At the DFT (PBE) level, In2AlP2Sb (space group I4mm) shows a D(E) averaged from about 0.2 eV below to about 0.2 eV above E_F of 0.337 states/eV per atom.
According to DFT (PBE), AgCuCl2 (space group #160) (3 GPa) has a dilatation ΔV/V of -7.417 %.
According to LAK, NiFe (space group #221) has a net magnetic moment μ of 1.9 μ_B/atom. Experimentally, NiFe (alloy, Fm-3m) has a saturation moment per atom of 1.64 μB (magnetic induction).
At the HSE06@PBE level, MgO (space group Fm-3m) shows a theoretical electronic band gap of 6.9 eV. When MgO (Fm-3m) is measured, the band gap is 7.6 eV.
At the DFT (PBEsol) level, Ti4C3Si MAX phase shows a lowest optical phonon frequency at Γ (imaginary shown as negative) of 76.59 cm-1.
At the HSE06@PBE level, BAlN2 (space group #115) ((001) biaxial strain, ε = -1%) shows a theoretical E_g (direct) of 4.528 eV.
At the r2SCAN meta-GGA level, LiAgGa2Si2 (space group #164) shows a D(E) averaged from about 0.2 eV below to about 0.2 eV above E_F of 0.188 states/eV per atom.
At the r2SCAN meta-GGA level, MnFeCo2Pt2Ni2 (space group #123) (remark: doubtful: it relaxed to a cell whose proportions differ from the given one's by over 8%) shows a D(E) averaged from about 0.4 eV below to about 0.4 eV above E_F of 0.650 states/eV per atom, an electron spin polarization in an energy window around E_F of -54.05 % and a maximum local spin moment of 3.720 μB.
At the SevenNet-l3i5 (machine-learned potential) level, MgVPCl (space group #123) (biaxially strained by -2.25% in the (001) plane, cell otherwise fixed) (remark: doubtful: it relaxed to a cell whose proportions differ from the given one's by over 8%) shows an E_strained − E_unstrained of 8.999 meV/atom and a mean biaxial stress (tension positive) of -3.439 GPa.
At the PET-OMat-S (machine-learned potential) level, Cu2InAlO4 (space group P-6m2) (-1% uniaxial strain along [0001]) shows an E_strained − E_unstrained of 1.213 meV/atom and a longitudinal stress in uniaxial tension (+) or compression (−) of -3.240 GPa.
According to DFT (PBEsol), calcite CaCO3 (space group R-3c) has a density of 2.734 g/cm3, an avg. NN distance r_NN of 1.503 Å, a unit-cell edge length a of 4.995 Å, a c lattice constant of 16.88 Å and an average Ca-site bond length (6 nearest neighbors) of 2.347 Å. In the lab, it shows a density of 2.7 g/cm³ (calcite (Iceland spar), 290 K) and a = 4.987, c = 17.058 Å (diffraction).
At the HSE06 hybrid DFT level, ZnSiN2 (space group P3m1) shows a theoretical E_g (direct) of 1.876 eV.
At the DFT (PBE) level, RbNb2O6 (space group Fd-3m) shows a D(E) averaged from about 0.4 eV below to about 0.4 eV above E_F of 0.541 states/eV per atom.
At the r2SCAN+rVV10 level, NbWO5 (space group #107) shows a theoretical electronic band gap of 0.0 eV.
At the r2SCAN meta-GGA level, In4GaAs5 (space group #44) (shear strain of +1.5% between the [010] and [100] directions) (remark: doubtful: the gap is so narrow that the bands may be crossed or inverted) shows a theoretical E_g (direct) of 0.122 eV. When In0.8Ga0.2As (alloy, zinc blende, F-43m) is measured, the band gap is 0.52 eV (film, 300 K, photoluminescence).
According to SevenNet-l3i5 (machine-learned potential), Hf2ZrGeO8 (space group Amm2) has a cell volume per atom of 11 A^3/atom.